Calculated properties

According to r2SCAN+rVV10, YNi2Si2 [I4/mmm] has a mean atomic volume of 14.7 Å³ per atom. In experiments on it, the volume is 14.97 Å³/atom (diffraction).
According to r2SCAN+rVV10, GdZnSi3 [I4mm] has a mean atomic volume of 17.9 Å³ per atom.